{"compound": "tetragonal TiHf4CN4", "space_group": "No. 87", "system": "neutral native carbon interstitial, 30-atom cell, chemical potentials of the pure elements", "method": "GGA-PBEsol", "formation energy E_f [eV]": 3.98}
{"compound": "C40 tantalum disilicide", "space_group": "No. 181", "system": "(11-20) surface, film thickness 7.9 Å", "method": "GGA-PBEsol", "surface energy γ [J/m2]": 2.51}
{"compound": "tetragonal PtIr9W2", "space_group": "No. 123", "system": "neutral iridium monovacancy (site 1 of 4), 48-atom supercell", "method": "HISS", "density of states within about 0.4 eV of the Fermi energy [states/eV per atom]": 0.414}
{"compound": "rhombohedral ZnMgLi2N2", "space_group": "No. 160", "method": "r2SCAN+D4", "calculated band-gap energy [eV]": 1.94}
{"compound": "hexagonal SnY2C", "space_group": "No. 194", "system": "(11-20) surface, film thickness 7.2 Å", "method": "EV93", "remark": "doubtful", "density of states within about 0.2 eV of the Fermi energy [states/eV per atom]": 0.499}
{"compound": "tetragonal Al3NiPtRh", "space_group": "No. 99", "system": "(1 1 0) surface, film thickness 8.3 Å", "method": "r²SCAN", "density of states within about 0.2 eV of the Fermi energy [states/eV per atom]": 0.455}
{"compound": "monoclinic SnK2Cs2GeF12", "space_group": "No. 5", "method": "SevenNet-l3i5 (machine-learned potential)", "formation enthalpy [eV/atom]": -2.79}
{"compound": "orthorhombic dibarium silicide", "space_group": "No. 62", "system": "(0 0 1) surface, film thickness 19.9 Å", "method": "r²SCAN", "average nearest-neighbor distance ⟨dNN⟩ [Å]": 3.316, "distance between the top and bottom atomic planes of the slab [Å]": 18.57, "shortest interatomic distance [Å]": 3.232}
{"compound": "monoclinic triiron tetrasulfide", "space_group": "No. 12", "method": "TM", "density of states within about 0.4 eV of the Fermi energy [states/eV per atom]": 0.565, "spin polarization P close to the Fermi level [%]": -14.15, "maximum local spin moment [μ_B]": 1.355, "measured": "Fe3S4 (Fd-3m): ordered moment = 3 μB (for Fe, 10 K, neutron powder diffraction)"}
{"compound": "hexagonal ZnNi3Ta2", "space_group": "No. 194", "system": "(10-10) surface, film thickness 8.4 Å", "method": "r²SCAN", "surface energy γ [J/m2]": 2.77}
{"compound": "rhombohedral Ti3ZrHfN5", "space_group": "No. 160", "system": "neutral interstitial hydrogen atom, 40-atom cell, chemical potentials of the pure elements", "method": "r²SCAN", "formation energy E_f [eV]": 1.66}
{"compound": "trigonal MnBaP2Se8", "space_group": "No. 147", "method": "HISS", "magnetic moment per atom [μB per atom]": 0.25}
{"compound": "NdSF", "space_group": "P4/nmm", "system": "(100) surface, 3.9 Å film", "method": "r²SCAN", "EA [eV]": 4.84}
{"compound": "orthorhombic Al2GaPAs2", "space_group": "No. 71", "system": "(1 0 0) surface, film thickness 5.4 Å", "method": "vdW-DF3-opt2", "calculated band-gap energy [eV]": 0.00}
{"compound": "rhombohedral GaInSSe2", "space_group": "No. 160", "system": "ultrathin sheet, 2-layer slab", "method": "HSE06+D3(BJ)", "remark": "doubtful: the run may have ended in a false, metastable or unconverged electronic or spin state", "valence band maximum below the vacuum level [eV]": 5.05}
{"compound": "monoclinic HoNa3Cl6", "space_group": "No. 14", "system": "(0 0 1) surface, film thickness 20.1 Å", "method": "PET-OMat-S (machine-learned potential)", "surface energy γ [J/m2]": 0.15}
{"compound": "hexagonal ordered Ta0.75Nb0.25Co3", "space_group": "No. 187", "method": "OFR2", "density of states within about 0.4 eV of the Fermi energy [states/eV per atom]": 0.987}
{"compound": "Sc6CuTe2", "space_group": "P-62m", "system": "S substituting for Te, 1 in 6", "method": "r²SCAN", "unit-cell parameter a [Å]": 7.704, "lattice constant c [Å]": 3.749, "mean dopant–neighbour distance over the 9 closest atoms [Å]": 2.912, "volume change per atom [%]": -2.368}
{"compound": "Sn3Se4", "space_group": "C2/m", "method": "HISS", "density of states within about 0.2 eV of the Fermi energy [states/eV per atom]": 0.331}
{"compound": "tetragonal CdCs3H5", "space_group": "No. 140", "system": "copper-for-cadmium substitution, on 1 of 4 sublattice sites", "method": "r²SCAN", "unit-cell parameter a [Å]": 8.329, "lattice constant c [Å]": 12.64, "mean dopant–neighbour distance over the 4 closest atoms [Å]": 1.617, "volume change per atom [%]": -1.590}
{"compound": "tetragonal Cu2Ca3O4Br2", "space_group": "No. 139", "system": "ultrathin sheet, 1L nanosheet", "method": "HSE06+D3(BJ)", "calculated band-gap energy [eV]": 0.00}
{"compound": "orthorhombic Pt4YGe", "space_group": "No. 51", "system": "(0 0 1) surface, film thickness 13.7 Å", "method": "r²SCAN", "electron work function [eV]": 3.82}
{"compound": "tetragonal ZnNi12Cr3", "space_group": "No. 123", "method": "MACE-MPA-0 (machine-learned potential)", "compression modulus [GPa]": 193}
{"compound": "orthorhombic dimagnesium silicate", "space_group": "No. 70", "system": "(0 0 1) surface, film thickness 13.5 Å", "method": "r²SCAN", "valence band maximum below the vacuum level [eV]": 7.13}
{"compound": "Sn4GeSi3", "space_group": "P1", "method": "HSE", "density of states within about 0.4 eV of the Fermi energy [states/eV per atom]": 0.034}
{"compound": "Co4GaSe8", "space_group": "I-4m2", "system": "Te substituting for Se (4-fold site), 1 in 16", "method": "GGA-PBEsol", "density of states within about 0.4 eV of the Fermi energy [states/eV per atom]": 0.566}
{"compound": "ScPdNi4", "space_group": "F-43m", "system": "Y substituting for Sc, 1 in 4", "method": "GGA-PBEsol", "density of states within about 0.4 eV of the Fermi energy [states/eV per atom]": 1.313}
{"compound": "monoclinic SnGaY2Ge", "space_group": "No. 11", "system": "cadmium-for-gallium substitution, on 1 of 6 sublattice sites", "method": "mBEEF", "remark": "doubtful: it includes the strain energy of another functional's geometry", "substitutional energy [eV]": 0.94}
{"compound": "tetragonal V2S", "space_group": "No. 129", "method": "PBEsol+DMFT", "largest lasting magnetic moment of any d shell in the paramagnetic regime [μ_B]": 0.209, "largest unscreened (instantaneous) d-shell local moment [μ_B]": 1.862, "quasiparticle mass enhancement 1/Z": 1.286}
{"compound": "monoclinic ordered Zn0.75Cd0.25S", "space_group": "No. 6", "method": "HSE", "average volume per atom [Å³/atom]": 21.2}
{"compound": "Mn2ZrWO8", "space_group": "Cmmm", "system": "(010) surface, 10.5 Å film", "method": "HSE", "remark": "not the ground state", "surface energy γ [J/m2]": 0.24}
{"compound": "Ti4NiZn", "space_group": "P4/mmm", "system": "(110) surface, 8.4 Å film", "method": "r²SCAN", "electron work function [eV]": 3.99}